- GaInPAs in R3m, No. 160: r2SCAN+D3(BJ) computed lowest direct band-gap energy E_dir 0.465 eV
- ZnMgO₂ in P3m1, No. 156: GW (G0W0@PBE) computed lowest direct band-gap energy E_dir 3.412 eV; vs observed: ZnMgO2 (alloy, P63mc): band gap 4.5 eV (film)
- trigonal Ge₂Sb₂Te₅: LDA computed lowest direct band-gap energy E_dir 0.318 eV; vs observed: optical gap 0.5 eV (hexagonal)
- AlGaInP₃ in Cm, No. 8: PBE0@PBE computed lowest direct band-gap energy E_dir 2.917 eV
- W₂SeTe₃ in P3m1, No. 156: HSE06 computed lowest direct band-gap energy E_dir 1.364 eV
- HgTe in P3₂21, No. 154, +1% biaxial strain in the (0001) plane: PBEsol computed lowest direct band-gap energy E_dir 0.541 eV; vs observed: unstrained HgTe (F-43m): band gap 0 eV (a semimetal, at an unstated temperature)
- NaLi5Sb2 in P3m1: GW (G0W0@PBE) computed lowest direct band-gap energy E_dir 2.174 eV
- Pt₃SnS₈, two-dimensional (2D) nanosheet: HSEsol computed lowest direct band-gap energy E_dir 2.603 eV
- wurtzite MgTe: GW (G0W0@LDA) computed lowest direct band-gap energy E_dir 3.435 eV; vs observed: band gap 3.49 eV (β, wurtzite, direct)
- PbGeTi₂O₆ in I4mm, No. 107: GW (G0W0@PBE) computed lowest direct band-gap energy E_dir 3.700 eV
- SnSiC₂ in P-4m2, No. 115, +0.8% biaxial strain in the (001) plane: PBE0 computed lowest direct band-gap energy E_dir 3.516 eV
- B6P5N in Cm, +1.5% shear strain between [100] and [010]: GFN1-xTB (tight binding) computed lowest direct band-gap energy E_dir 2.458 eV
- PbSiO₃ in Pm-3m, No. 221, -0.8% biaxial strain in the (111) plane: HSE06@PBE computed lowest direct band-gap energy E_dir 4.253 eV
- HfZrO4, sheet: PBE computed lowest direct band-gap energy E_dir 4.732 eV
- NbScY₂O₇ in Cm, No. 8, +2.4% biaxial strain in the (010) plane, other dimensions held: LDA computed lowest direct band-gap energy E_dir 4.114 eV
- AlGa₃SbPAs₂ in Pm, No. 6, +1.5% biaxial strain in the (001) plane: PBEsol computed lowest direct band-gap energy E_dir 0.367 eV
- TiSiO4 in Cmmm: GW (G0W0@LDA) computed lowest direct band-gap energy E_dir 2.863 eV
- Zr₂InRbO₆ in I-42m, No. 121, at 6 GPa: revPBE computed lowest direct band-gap energy E_dir 1.686 eV
- CdZnS2 in P3m1: GLLB-SC computed lowest direct band-gap energy E_dir 2.719 eV
- Mo₂SSe₂Te in P3m1, No. 156, at 6 GPa: PBE (remark: doubtful: the gap is so narrow that the bands may be crossed or inverted) computed lowest direct band-gap energy E_dir 1.037 eV
- YKF₄ in R-3m, No. 166: HSE06@PBE computed lowest direct band-gap energy E_dir 9.443 eV
- PbBaO₃ in Imma, No. 74, started as C2/m: PBE computed lowest direct band-gap energy E_dir 0.299 eV
- galena (PbS) in Fm-3m: GW (G0W0@PBE) computed lowest direct band-gap energy E_dir 0.672 eV; vs observed: smallest direct gap 0.41 eV (rocksalt, 300 K)
- AlInSb₂ in P3m1, No. 156, +5.4% shear strain between [11-20] and [0001]: PBE+D3 computed lowest direct band-gap energy E_dir 0.376 eV